With r²SCAN, we obtain for orthorhombic Cu₂In₆O₅Br₅ (space group Pmmn) a formation enthalpy of -1.20 eV per atom. Calculations on hexagonal Sc₂NSe (space group P6₃/mmc) with r²SCAN yield a volume of 15.4 Å3/atom. Calculations on MgZnSi2P4 (space group P2221) with an optimally tuned hybrid with spin-orbit coupling yield a computed VBM–CBM gap of 2.17 eV. Calculations on tetragonal Sc₃Ta₃Au₄ (space group P4/mmm) with PBEsol yield a calculated density of 13.29 g/cm³, an E_compound − E_competing phases of 79 meV per atom and a total density of states (TDOS) at EF of 0.73 per eV per atom. With HSE06, we obtain for rhombohedral Zr₆CCl₁₂ (space group R-3) a computed VBM–CBM gap of 0.99 eV. Calculations on cubic Si₁₁As₄ (space group F-43m) (wavelength: 850, thickness: 600, diameter: 5, bias: 1.2, gap: HSE06, bands: hse06, electron mobility: 1000, hole mobility: 120) with a photodiode's simulation (drift-diffusion from r2SCAN and HSE06, with an input set by hand) (remark: with an input set by hand) yield a photodiode cut-off frequency of 38.53 GHz, a quantum efficiency at a wavelength of 850 nm of 68 %, an efficiency-bandwidth product of 26.06 GHz and a saturation current density J_sat of 14050.8 A/cm². Calculations on monoclinic SnO₂ (space group C2/m) with HSE06 yield a computed VBM–CBM gap of 2.92 eV. Experiment gives SnO2 (P42/mnm) a band gap of 3.6 eV (bulk). With linear response in r2SCAN, we obtain for Fr2Rb2Se (space group R-3m) an electron-phonon coupling constant λ (r2SCAN) of 0.19. Calculations on orthorhombic LaNi₅Ge₂ (space group Immm) with r²SCAN yield a G-modulus of 51 GPa and an E-modulus of 137 GPa. With HSE06, we obtain for monoclinic CsAgSiTe₃ (space group C2/m) a computed VBM–CBM gap of 1.25 eV. With r2SCAN+U, we obtain for the tetragonal CaMn₄O₅(310) surface (space group I4/m) a surface energy per unit area of 0.79 J/m^2. Calculations on orthorhombic Sr₃Cr₂O₅ (space group Immm) with r²SCAN yield a calculated density of 5.20 g/cm³, an E_compound − E_competing phases of 17 meV per atom and a cohesive energy of 5.28 eV per atom. Calculations on In2Se3 (space group P21) with r2SCAN+rVV10 yield a compression modulus of 33 GPa. Measurements on In2Se3 (beta' (monoclinic, layered), C2/m) find a bulk modulus of 41.7 GPa (powder, synchrotron XRD in diamond anvil cell). With perturbation theory (r2SCAN), we obtain for stannite Ag₂ZnSiSe₄ (space group I-42m) (temperature: 600, bands: hse06, carriers: holes, doping: 19) an electronic contribution to the dielectric constant as entered in AMSET of 7.2. Calculations on hexagonal LiScGe (space group P-62m) with r²SCAN yield a mean absorption cross section per unit volume of a small sphere in water at wavelengths from 400 to 700 nm of 14.0 μm² per μm³. Calculations on rhombohedral ordered RuTe₁.₇₅Se₀.₂₅ (space group R3) with HSE06 yield a computed VBM–CBM gap of 0.86 eV. With r²SCAN, we obtain for orthorhombic Zr₂ZnIn₃ (space group Cmmm) a volume of 20.8 Å3/atom. Calculations on the (100) surface of FeCoNi6 (space group Fm-3m) with r²SCAN yield a surface energy per unit area of 2.54 J/m^2. With PBEsol+DMFT at 600 K with no U on the anions, paramagnetic, at long wavelengths, we obtain for beta-MnO₂ (space group P4₂/mnm) (double counting: following, bands: pbesol, kelvin: 600, wavelength: 633) a long-wavelength refractive index from DMFT of 3.10. As measured, MnO2 (pyrolusite, P42/mnm) has a refractive index of 2.4 (at 589 nm). With r²SCAN, we obtain for trigonal LiTi₅C₄O₂ (space group P-3m1) a calculated density of 4.60 g/cm³, an E_compound − E_competing phases of 1 meV per atom, a cohesive energy of 6.73 eV per atom and a total density of states (TDOS) at EF of 0.10 per eV per atom. With r2SCAN+rVV10, we obtain for monoclinic KTiO(NO₃)₃ (space group P2₁) a G-modulus of 9 GPa and an E-modulus of 23 GPa. Calculations on TiB12 (space group Fm-3m) with r²SCAN yield a formation enthalpy of -0.10 eV per atom. With r2SCAN+U with independent particles and r2SCAN+U's gap, where absorption reaches 1 per μm, we obtain for orthorhombic YCuO₃ (space group Pnma) (remark: by direct transitions alone, 0.16 eV above the indirect gap) a threshold energy hν for an absorption coefficient of 1 per micron of 1.22 eV. With Meep, on r2SCAN, we obtain for ReRuB (space group Cmmm) a wire-grid PER at 365 nm of 32.2 dB and a wire grid polarizer transmission (365 nm) of 66 %.